With DFT-r2SCAN, we obtain for InSbSe2 [R-3m] a shear modulus (Hill average) of 22.37 GPa, a Young's modulus (Hill average) of 56.61 GPa, an elastic constant C11 of 78.71 GPa, an elastic constant C12 of 23.70 GPa, an elastic constant C13 of 30.89 GPa and an elastic constant C33 of 44.36 GPa.
With SevenNet-0 (machine-learned potential), we obtain for RbNa2Au3BiP [R3m] (remark: doubtful: it relaxed to a cell whose proportions differ from the given one's by over 8%) a shear modulus (Hill average) of 7.10 GPa, a Young's modulus (Hill average) of 18.93 GPa, an elastic constant C11 of 33.13 GPa, an elastic constant C12 of 18.67 GPa, an elastic constant C13 of 14.00 GPa and an elastic constant C33 of 19.58 GPa.
With CHGNet 0.3.0 (machine-learned potential), we obtain for Hf [Im-3m, No. 229] (remark: doubtful: the cell is unstable against strain in DFT) a shear modulus (Hill average) of 19.31 GPa, a Young's modulus (Hill average) of 54.73 GPa, an elastic constant C11 of 121.6 GPa, an elastic constant C12 of 103.5 GPa, an elastic constant C44 of 31.87 GPa and a Poisson's ratio (Hill average) of 0.417. Measurements on Hf (P63/mmc) find a shear modulus of 54.7 GPa (298 K, ultrasonic interferometry). Measurements on Hf (hcp, P63/mmc) find a Young's modulus of 138 GPa (294 K) and a Poisson's ratio of 0.26 (298 K).
Calculations on In4SnSb2Se [I-42m, No. 121] with DFT-PBEsol yield a shear modulus (Hill average) of 18.76 GPa, a Young's modulus (Hill average) of 48.66 GPa, an elastic constant C11 of 55.89 GPa, an elastic constant C12 of 32.58 GPa, an elastic constant C13 of 31.55 GPa and an elastic constant C33 of 56.74 GPa.
With DFT-PBEsol, we obtain for MgCd2Te3 [Imm2, No. 44] a shear modulus (Hill average) of 13.09 GPa, a Young's modulus (Hill average) of 35.38 GPa, a Poisson's ratio (Hill average) of 0.351, a longitudinal speed of sound in a polycrystal of 3.328 km/s and a transverse speed of sound in a polycrystal of 1.594 km/s.
With SevenNet-0 (machine-learned potential), we obtain for Hf4FeGa [P4/mcc, No. 124] a shear modulus (Hill average) of 25.99 GPa, a Young's modulus (Hill average) of 72.54 GPa, an elastic constant C11 of 141.5 GPa, an elastic constant C12 of 106.5 GPa, an elastic constant C13 of 96.59 GPa and an elastic constant C33 of 161.4 GPa.
With PET-OMat-S (machine-learned potential), we obtain for TiTaCo5Pt [Pmm2, No. 25] a shear modulus (Hill average) of 115.7 GPa, a Young's modulus (Hill average) of 290.6 GPa, a Poisson's ratio (Hill average) of 0.255, a longitudinal speed of sound in a polycrystal of 5.413 km/s, a transverse speed of sound in a polycrystal of 3.103 km/s and an elastic Debye temperature of 443.3 K.
With DFT-r2SCAN, we obtain for BaAg2GeS4 [I222, No. 23] a shear modulus (Hill average) of 18.06 GPa, a Young's modulus (Hill average) of 47.42 GPa, a Poisson's ratio (Hill average) of 0.313, a longitudinal speed of sound in a polycrystal of 3.711 km/s and a transverse speed of sound in a polycrystal of 1.937 km/s.
With DFT-PBEsol, we obtain for SrMgSSe [R3m, No. 160] a shear modulus (Hill average) of 32.12 GPa, a Young's modulus (Hill average) of 81.42 GPa, an elastic constant C11 of 95.60 GPa, an elastic constant C12 of 39.82 GPa and an elastic constant C13 of 37.91 GPa.
Calculations on InAl2As3 [Imm2, No. 44] with DFT-PBEsol yield a shear modulus (Hill average) of 34.79 GPa, a Young's modulus (Hill average) of 88.90 GPa, a Poisson's ratio (Hill average) of 0.278, a Vickers hardness (empirical estimate) of 5.254 GPa and a longitudinal speed of sound in a polycrystal of 5.042 km/s.
With EAM (force field), we obtain for CoPt3Ni4 [Imm2, No. 44] a shear modulus (Hill average) of 57.96 GPa, a Young's modulus (Hill average) of 158.9 GPa, a Poisson's ratio (Hill average) of 0.371, a longitudinal speed of sound in a polycrystal of 4.325 km/s, a transverse speed of sound in a polycrystal of 1.960 km/s and an elastic Debye temperature of 286.6 K.
Calculations on Sr2YFeO6 [Fm-3m, No. 225] with DFT-PBEsol yield a shear modulus (Hill average) of 63.81 GPa, a Young's modulus (Hill average) of 168.1 GPa, an elastic constant C11 of 291.7 GPa, an elastic constant C12 of 83.96 GPa, an elastic constant C44 of 45.55 GPa and a largest spin moment on one atom of 2.363 μB.
With r2SCAN+D3(BJ), we obtain for zinc-blende HgS a shear modulus (Hill average) of 13.88 GPa, a Young's modulus (Hill average) of 38.71 GPa, an energy relative to the P3221 structure of 33.70 meV/atom, a Poisson's ratio (Hill average) of 0.394, a longitudinal speed of sound in a polycrystal of 3.256 km/s and a transverse speed of sound in a polycrystal of 1.361 km/s. When HgS (cinnabar, P3121) is measured, the longitudinal speed of sound is 2.4 km/s and the transverse speed of sound is 1.27 km/s.
Calculations on Hf4Ru5Li [P4/mmm, No. 123] with MACE-MPA-0 (machine-learned potential) yield a shear modulus (Hill average) of 79.74 GPa, a Young's modulus (Hill average) of 204.9 GPa, an elastic constant C11 of 313.1 GPa, an elastic constant C12 of 101.0 GPa, an elastic constant C13 of 77.16 GPa and an elastic constant C33 of 294.9 GPa.
With PET-OMat-S (machine-learned potential), we obtain for Mn2CoPt [P4/mmm, No. 123] a shear modulus (Hill average) of 68.16 GPa, a Young's modulus (Hill average) of 180.8 GPa, a Poisson's ratio (Hill average) of 0.326, a longitudinal speed of sound in a polycrystal of 4.863 km/s, a transverse speed of sound in a polycrystal of 2.470 km/s and an elastic Debye temperature of 345.9 K.
With SevenNet-0 (machine-learned potential), we obtain for Pt3Ni3Mg2 [Pmmm, No. 47] a shear modulus (Hill average) of 42.47 GPa, a Young's modulus (Hill average) of 117.0 GPa, a Poisson's ratio (Hill average) of 0.377, a longitudinal speed of sound in a polycrystal of 4.212 km/s, a transverse speed of sound in a polycrystal of 1.872 km/s and an elastic Debye temperature of 261.7 K.